DFT results

Compound; Space group; Case; Functional; Remark; Result; lab value
β-Sn; I41/amd; -; r2SCAN+D3(BJ); -; "density of electronic states g(E) within roughly 0.2 eV on either side of the Fermi level 0.434 states/eV per atom; avg. Fermi velocity v_F 13.53 10⁵ m/s"; -
rock-salt NaCl; Fm-3m; -; PET-MAD-S 1.6 (machine-learned potential); -; V/N 22.0 A^3/atom; volume = 22.43 Å³/atom (diffraction)
VRuN; I-4m2; -; MACE-MPA-0 (machine-learned potential); -; V/N 10.8 A^3/atom; -
Ga2Al4N3Sb3; P3m1; -; r2SCAN+rVV10; -; V/N 17.5 A^3/atom; -
ScGa4Al3N8; Pm; -3% strain applied along the [100] axis; mBJ; -; conduction-band effective mass 0.31 m₀; -
GaAl2PAs2; P3m1; -1% uniaxial strain along [0001]; DFT-PBEsol; -; "strain energy per atom 0.947 meV/atom; applied uniaxial stress (σ > 0 for tension) -1.333 GPa"; -
rock-salt ZrN; Fm-3m; +1.5% biaxial strain in the (001) plane, other dimensions held; DFT-PBE; -; "density of electronic states g(E) within roughly 0.2 eV on either side of the Fermi level 0.349 states/eV per atom; avg. Fermi velocity v_F 9.756 10⁵ m/s; strain energy per atom 9.942 meV/atom; average in-plane normal stress (+ tensile, − compressive) 8.592 GPa"; -
Cu2GaInSe4; I-4; -; PET-OMat-S (machine-learned potential); -; ΔH_f -0.45 eV per atom; -
RuCoNiSi6; I4mm; under 3 GPa pressure; optB86b-vdW; -; calculated energy gap 0.00 eV; -
PbGe5Si10; P1; -; PET-MAD-S 1.6 (machine-learned potential); -; lowest ω_opt(Γ) (< 0 if imaginary) 55.22 cm-1; -
AgScO2; I41/amd; -; DFT-r2SCAN; doubtful: it includes the strain energy of another functional's geometry; ΔH_f -2.27 eV per atom; -
Sr2HfPbO6; P4/mmm; -; HSE06@PBE; -; calculated lowest direct band-gap energy E_dir 3.269 eV; -